Co2RuSi6 (space group P-3m1, no. 164) by SevenNet-l3i5 (machine-learned potential) -> incompressibility 166 GPa
MoO6Re (space group P4mm, no. 99) by PET-OMAD-S (machine-learned potential) -> incompressibility 223 GPa
PbSi5C6 (space group P31m) by GFN1-xTB (tight binding) -> incompressibility 186 GPa
tetragonal SeTl (space group I4/mcm, no. 140) by DFT (LDA) -> incompressibility 35 GPa; vs experiment: bulk modulus 26.8 GPa (SeTl type (SeTl I), polycrystal, 298 K, high-pressure X-ray diffraction)
BePbAs2 (space group R3m) by PET-MAD-S 1.6 (machine-learned potential) -> incompressibility 57 GPa
B2 AlSc by DFT-PBE -> incompressibility 76 GPa
Ga3P2Sb (space group P3m1, no. 156) by SevenNet-0 (machine-learned potential) -> incompressibility 58 GPa
CsLi6BiO6 (space group R-3m) by MACE-MPA-0 (machine-learned potential) -> incompressibility 86 GPa
Co3Ni2Si10 (space group C2/m, no. 12) by PET-OMat-S (machine-learned potential) -> incompressibility 152 GPa
As4Ga2In3P (space group R3m, no. 160) by PET-OMat-S (machine-learned potential) -> incompressibility 53 GPa
InSb (space group F-43m, no. 216), in the GaSb lattice by PBEsol+D3(BJ) -> incompressibility 108 GPa; vs experiment: unstrained InSb (zincblende, F-43m): bulk modulus 47.4 GPa
ordered Zn0.5Hg0.5Te (space group P3m1, no. 156) by Stillinger-Weber (force field) -> incompressibility 48 GPa
GdNi2Si3 (space group P6/mmm) by PET-OMat-S (machine-learned potential) -> incompressibility 132 GPa
anti-La2O3-type Mg3Sb2 by DFT (LDA) -> incompressibility 48 GPa; vs experiment: bulk modulus 38 GPa (trigonal CaAl2Si2-type, 300 K, equation of state fit to powder XRD)
TaVN2 (space group P-6) by SevenNet-0 (machine-learned potential) -> incompressibility 236 GPa
AlCu2InO4 (space group P-3m1, no. 164) by SevenNet-l3i5+D3(BJ) (machine-learned potential) -> incompressibility 151 GPa